Simulation summary

According to PBE, Fe8Co7Pd in P4/mmm has a computed energy gap of 0.00 eV.
According to PBEsol, orthorhombic SeSnO4 in #65 has a computed energy gap of 0.38 eV.
According to HSE06@PBE, monoclinic ordered Mg0.75Zn0.25S in #12 ((010) in-plane biaxial strain of -2.4%) has a computed energy gap of 2.70 eV.
At the HSE06 level, cubic HfRbCsI6 in #216 shows a computed energy gap of 2.97 eV.
According to PBE, monoclinic ordered Sn0.25Ge0.75Te in #12 (uniaxial strain ε = -1.6% along [001]) has a computed energy gap of 0.00 eV.
Experimentally, ZrSiO4 (I41/amd) has a band gap of 7.1 eV (estimate from synchrotron-excited luminescence spectra). At the revTPSS level, zircon-type ZrSiO4 shows a computed energy gap of 4.71 eV.
At the PBEsol level, RuCuAl4 in P4/nmm shows a computed energy gap of 0.00 eV.
At the r2SCAN level, tetragonal SnMgO2 in #99 shows a computed energy gap of 1.75 eV.